- valentinite (O3Sb2): DD-RSH-CAM with spin-orbit coupling computed Eg 3.87 eV; vs expt.: optical gap = 3.32 eV (taking the transition as direct, at an unstated temperature, by diffuse reflectance, on a powder)
- HfO4Sr2 (P42/ncm): PBE0 computed Eg 6.16 eV
- BaHf2O6Pb (R3): G0W0 with spin-orbit coupling computed Eg 5.04 eV
- Sr3B2N4 (Pm-3m): HSE06 computed Eg 3.04 eV
- BaN2Ti (Cmce): HSE06 computed Eg 2.23 eV
- As3Cs20F8RhS16 (Amm2): HSEsol computed Eg 1.94 eV
- As2OSr3 (P4/mbm): r2SCAN+rVV10 computed Eg 0.82 eV
- Ba2Ti5HO9 (P4/mmm): r²SCAN computed Eg 0.00 eV